Re2Pb (I4/mmm) by DFT (PBEsol) → volume per atom 18.1 Å3/atom
B2NP (P-6m2), at 4.5 GPa by rev-vdW-DF2 → volume per atom 11.7 Å3/atom
LiO (P42/mmc) by DFT (r2SCAN) → volume per atom 10.3 Å3/atom [measured: LiO (P63/mmc): volume 8.37 Å³/atom (diffraction)]
KLiTa2O6 (R3), ε_biax = -2.4% in the (0001) plane by DFT (PBE) → volume per atom 12.4 Å3/atom